Simulation summary

Calculations on ordered Ge₀.₅Si₀.₅O₂ in Cmmm with HSE06 yield a theoretical band gap Eg of 5.1 eV.
With TPSS, we obtain for TaCl₂I₂ in Immm a theoretical band gap Eg of 1.1 eV.
Calculations on CrCoAs₂ in Pmc2₁ with PBEsol yield a theoretical band gap Eg of 0.0 eV.
With PBEsol, we obtain for MoSSe in P3m1 a theoretical band gap Eg of 0.3 eV. In experiments on MoSSe (P3m1), the band gap is 1.96 eV (film, 1 layer, 13 K, scanning tunnelling spectroscopy).
With r2SCAN+D3(BJ), we obtain for MgCdZn₂Te₄ in P3m1 a theoretical band gap Eg of 1.5 eV.
Calculations on Pt3Fe in P4/mmm (+3.6% biaxial strain in the (001) plane) with r²SCAN yield a theoretical band gap Eg of 0.0 eV.
With PBE+D3(BJ), we obtain for Ge-I (at 8 GPa) a theoretical band gap Eg of 0.4 eV.
Calculations on a sheet of ZrNBr with revPBE yield a theoretical band gap Eg of 1.6 eV.
With HSE06, we obtain for Ta₂CrN₃ in P-6 a theoretical band gap Eg of 0.0 eV.
With LAK, we obtain for Fe3Mn6GeSi2 in P-3m1 (-2.25% biaxial strain in the (0001) plane) a theoretical band gap Eg of 0.0 eV.
With PW91, we obtain for CuSn₂ in Cmmm a theoretical band gap Eg of 0.0 eV.
With LDA, we obtain for Sc2InGaS6 in Cm (+2% biaxial strain in the (001) plane, other dimensions held) a theoretical band gap Eg of 1.4 eV.
With rSCAN, we obtain for BiSbTe3 in R3m (at 8 GPa) a theoretical band gap Eg of 0.0 eV.
With PBEsol, we obtain for Sc₃In₃GaN₇ in R3m a theoretical band gap Eg of 0.5 eV.
With MS2, we obtain for an atomically thin sheet of SnSSe a theoretical band gap Eg of 1.4 eV.
With PBE, we obtain for KLiTa₂O₆ in R3 (at 3 GPa) a theoretical band gap Eg of 3.1 eV.